MoTa5N6 (P-31m, #162)
functional: LDA
mean density of states in a window of roughly ±0.4 eV centred on EF: 0.300 states/eV per atom

SnHf3Te8 (P-3m1, #164)
functional: PBE
mean density of states in a window of roughly ±0.4 eV centred on EF: 0.346 states/eV per atom

ordered NiSi0.25Ge0.75 (Pmn2_1, #31), +1% axial strain in the [001] direction
functional: vdW-DF-cx
mean density of states in a window of roughly ±0.4 eV centred on EF: 0.293 states/eV per atom

W2ThLaB8 (Amm2, #38), ε_biax = +0.75% in the (001) plane
functional: r2SCAN
mean density of states in a window of roughly ±0.4 eV centred on EF: 0.243 states/eV per atom
elastic strain energy: 2.003 meV/atom
average in-plane stress (tensile positive): 3.560 GPa

MnVBe (Ama2, #40), ε_biax = +1% in the (001) plane
functional: PBEsol
mean density of states in a window of roughly ±0.4 eV centred on EF: 0.858 states/eV per atom
elastic strain energy: 2.570 meV/atom
average in-plane stress (tensile positive): 4.024 GPa

Co4YB (P6/mmm, #191)
functional: r2SCAN
mean density of states in a window of roughly ±0.4 eV centred on EF: 0.880 states/eV per atom
spin polarisation near the Fermi level: -57.59 %
largest single-site spin moment (m_max): 1.899 μB
measured: ordered moment = 0.6 μB (powder, for Co, neutron diffraction)

zeta phase Zn13Fe
functional: LDA
mean density of states in a window of roughly ±0.4 eV centred on EF: 0.307 states/eV per atom
spin polarisation near the Fermi level: -9.81 %
largest single-site spin moment (m_max): 0.527 μB

Al10CoMo (R-3, #148)
functional: LDA
mean density of states in a window of roughly ±0.4 eV centred on EF: 0.486 states/eV per atom

GeGa2Sb2Te7 (P3m1, #156)
functional: LDA
mean density of states in a window of roughly ±0.4 eV centred on EF: 0.381 states/eV per atom

MoSeO4 (P2/m), at 2.5 GPa
functional: LDA
mean density of states in a window of roughly ±0.4 eV centred on EF: 0.453 states/eV per atom
largest single-site spin moment (m_max): 0.916 μB

ordered Sn0.4375Ge0.125Si0.4375 (P3m1, #156), at 4 GPa
functional: LDA
mean density of states in a window of roughly ±0.4 eV centred on EF: 0.172 states/eV per atom

ordered CuS0.5Se0.5 (P-6m2, #187), at 12 GPa
functional: PBE
mean density of states in a window of roughly ±0.4 eV centred on EF: 0.301 states/eV per atom

klockmannite CuSe (P63/mmc), -0.8% biaxial strain in the (0001) plane
functional: PBEsol
mean density of states in a window of roughly ±0.4 eV centred on EF: 0.312 states/eV per atom
elastic strain energy: 1.809 meV/atom
average in-plane stress (tensile positive): -1.751 GPa

MoHfSi (Pnma, #62)
functional: LDA
remark: doubtful: the average over energy may be far from the value at the Fermi level itself, and can even change the other way
mean density of states in a window of roughly ±0.4 eV centred on EF: 0.434 states/eV per atom

AlTi2Hf2N3 (P-3m1, #164)
functional: PW91
mean density of states in a window of roughly ±0.4 eV centred on EF: 0.288 states/eV per atom

Ti2VCN2 (C2/m), -1.5% biaxial strain in the (100) plane, other dimensions held
functional: LAK
mean density of states in a window of roughly ±0.4 eV centred on EF: 0.393 states/eV per atom